First-principles data

LaInO3 [No. 194], -3% strain applied along the [11-20] axis / r²SCAN / V/N 15.6 Å³ per atom; vs experiment: unstrained LaInO3 (Pnma): volume = 13.97 Å³/atom (295 K, diffraction)
InBi [No. 129], +0.8% biaxial strain parallel to (001) / rev-vdW-DF2 / frequency of the lowest Γ-point optical mode (negative values denote imaginary frequencies) 40.74 cm⁻¹
Na2InRhCl6 [No. 146], at the lattice parameters of Na2LiRhCl6 / optB88-vdW / magnetization M 0.20 μB per atom
AlPS2Se2 [P1] / GGA-PBEsol (remark: without LO-TO splitting) / highest optical phonon frequency at Γ 516 cm⁻¹